Computed values

r²SCAN+rVV10 run on Ge1 Pa1 Te1 (space group I4/mmm) finished: volume = 24.8 A^3/atom
r2SCAN run on CdInSbTe (space group R3m), no spin finished: volume = 35.8 A^3/atom
r2SCAN run on Sn2Bi (space group R-3m) finished: volume = 36.6 A^3/atom
r2SCAN run on Ba1 Bi3 I1 O4 Se1 (space group C2/m) finished: volume = 23.3 A^3/atom
HSE06 run on Mg1 O6 Pa2 (space group Immm) finished: volume = 12.2 A^3/atom
r2SCAN run on In13 Ni4 Th3 (space group Pm-3n) finished: volume = 22.1 A^3/atom
r2SCAN run on disodium hexafluorotitanate (space group R3) finished: volume = 14.4 A^3/atom [experiment: Na2TiF6 (P-3m1): volume = 13.93 Å³/atom (diffraction)]
r²SCANh run on O22 Si1 Ti10 (space group C2) finished: volume = 11.0 A^3/atom
r2SCAN run on Si1 Ti1 Zn3 (space group P4/nmm) finished: volume = 14.4 A^3/atom
r²SCAN+U run on Cu2 O8 Pd3 (space group Pmn21) finished: volume = 11.0 A^3/atom
r2SCAN run on Be2 Li5 Si2 (space group P-3m1) finished: volume = 12.3 A^3/atom
rev-vdW-DF2 run on Y3C12P2 (space group P-3m1) finished: volume = 12.6 A^3/atom
r2SCAN run on Bi2 Mg1 Ni2 Ti1 (space group R3m) finished: volume = 19.0 A^3/atom
r2SCAN run on CuAlGeSiN4 (space group Pc) finished: volume = 10.4 A^3/atom
r²SCAN+rVV10 run on LiMg8Cu8Sn4Ge4 (space group F-43m) finished: volume = 17.6 A^3/atom
r2SCAN run on Al1 C4 Hf12 Mg3 N12 (space group Im-3m) finished: volume = 11.5 A^3/atom
r2SCAN run on B4 Fe1 Ta2 W2 (space group C2/m) finished: volume = 10.8 A^3/atom
r2SCAN run on tantalum oxide tribromide (space group P42/m) finished: volume = 32.6 A^3/atom
r²SCAN+rVV10 run on Au2 Pd7 Y3 (space group P4/mmm) finished: volume = 17.3 A^3/atom
r²SCAN+rVV10 run on Ba2 Ge1 S10 Sb4 (space group P42/mbc) finished: volume = 25.9 A^3/atom [experiment: volume = 25.66 Å³/atom (293 K, diffraction)]
r²SCAN+rVV10 run on Nd1 Pr1 Te2 (space group R3m) finished: volume = 32.3 A^3/atom
r²SCAN+rVV10 run on Ag1 Ba4 Hg1 Sb1 Sn1 (space group P4/mmm) finished: volume = 35.9 A^3/atom
HSE06 run on In1 Li1 P2 Zn1 (space group P-4m2) finished: volume = 19.6 A^3/atom
r2SCAN run on Nb1 O5 Pa1 (space group Pnma), no spin finished: volume = 14.2 A^3/atom
r2SCAN run on Co1 Mn6 Ni1 P24 Th2 (space group R-3) finished: volume = 14.4 A^3/atom
r2SCAN run on O8 Pd3 Sn1 (space group P2/m) finished: volume = 12.2 A^3/atom
r2SCAN run on C1 Ta1 W1 (space group P3m1) finished: volume = 13.1 A^3/atom
r2SCAN run on Mo1 N1 Re2 (space group P-6m2) finished: volume = 12.5 A^3/atom
r²SCAN+rVV10 run on Ba3 Pb1 Te4 (space group Pmmm) finished: volume = 41.0 A^3/atom
r2SCAN run on C1 Co1 Y1 (space group Cmcm), no spin finished: volume = 14.7 A^3/atom
r2SCAN run on defect pyrochlore TlTaO3 finished: volume = 15.2 A^3/atom
r2SCAN run on Ca1 O12 Ta6 (space group Imm2) finished: volume = 12.4 A^3/atom